Computed values

## WCo$_3$PtNi$_3$ (P$\bar{4}$m2, tetragonal), +2% uniaxial strain along [110]
r2SCAN results
magnetization M: 0.61 Bohr magnetons per atom

## NbCo$_2$Ni (P4/mmm, tetragonal)
PBE results
remark: doubtful
magnetization M: 0.83 Bohr magnetons per atom

## K$_3$VF$_8$ (Cmcm, orthorhombic)
r2SCAN results
magnetization M: 0.00 Bohr magnetons per atom

## TiV (Cmmm), on the lattice of TiNb
LDA+SOC results
magnetization M: 0.00 Bohr magnetons per atom

## V$_2$HfCN$_2$ (I4/mmm, tetragonal), on the lattice of Zr2HfCN2
SCAN results
magnetization M: 0.63 Bohr magnetons per atom

## MnPdNiIn (F$\bar{4}$3m, cubic)
revPBE results
magnetization M: 1.06 Bohr magnetons per atom

## PtFe3 (P2/m)
PBEsol results
magnetization M: 2.15 Bohr magnetons per atom
observed: Fe0.75Pt0.25 (Pm-3m): saturation moment per atom = 2.15 μB

## L10 NiPt (P4/mmm), spins alternating (110) planes
LDA results
magnetization M: 0.00 Bohr magnetons per atom
observed: Ni0.5Pt0.5 (alloy, Fm-3m): saturation moment per atom = 0.22 μB (average moment per atom)

## FeMn2Pt (Pmmm)
PBEsol results
remark: not the ground state; doubtful
magnetization M: 0.49 Bohr magnetons per atom

## FeCo$_3$ (Pmm2, orthorhombic), -3% biaxial strain in the (010) plane
LDA results
magnetization M: 1.84 Bohr magnetons per atom

## Ag$_2$MnGeO$_4$ (Pc, monoclinic)
r2SCAN results
magnetization M: 0.62 Bohr magnetons per atom

## elemental iron (Im$\bar{3}$m, cubic), started as bcc
LDA results
magnetization M: 1.95 Bohr magnetons per atom
observed: saturation moment per atom = 2.219 μB (bcc)

## Fe$_7$Ge$_4$ (P$\bar{6}$m2, hexagonal), +1% biaxial strain in the (11-20) plane, other dimensions held
PBE results
magnetization M: 1.20 Bohr magnetons per atom

## cobalt monoaluminide (Pm$\bar{3}$m, cubic), on the lattice of RuAl
r2SCAN results
remark: doubtful
magnetization M: 0.18 Bohr magnetons per atom

## rutile iron difluoride, +1% uniaxial strain along [001]
r2SCAN results
magnetization M: 0.00 Bohr magnetons per atom
observed: FeF2 (amorphous): saturation moment per atom = 1.3 μB (film, approximate; saturated at high field, below 21 K, magnetization)

## TiTaCo$_6$ (P4/mmm, tetragonal)
PBE results
magnetization M: 0.53 Bohr magnetons per atom

## chromium(III) vanadate (Cmmm, orthorhombic)
LDA results
magnetization M: 0.49 Bohr magnetons per atom

## monoclinic Ni1 O6 Ru1 Y2 (P2<sub>1</sub>/c)
PBE+U results
magnetization M: 0.00 Bohr magnetons per atom

## MnFePd$_2$ (I$\bar{4}$m2, tetragonal)
PBE results
remark: not the ground state
magnetization M: 1.89 Bohr magnetons per atom

## Mn$_3$ZnF$_8$ (P$\bar{4}$2m, tetragonal), +1.2% uniaxial strain along [001]
PBEsol results
magnetization M: 0.42 Bohr magnetons per atom

## PbVSe$_3$ (Pm$\bar{3}$m, cubic)
PBEsol results
remark: not the ground state; doubtful
magnetization M: 0.24 Bohr magnetons per atom

## Co$_4$TiAl$_3$ (Im$\bar{3}$m, cubic), on the lattice of Co4Al3Fe
PBE results
magnetization M: 0.04 Bohr magnetons per atom

## CoPt (Pm-3m)
PBEsol results
magnetization M: 1.18 Bohr magnetons per atom
observed: CoPt (tetragonal, P4/mmm): saturation moment per atom = 1.18 μB (low temperature)

## manganese aluminum (Pm$\bar{3}$m, cubic)
r2SCAN results
magnetization M: 1.65 Bohr magnetons per atom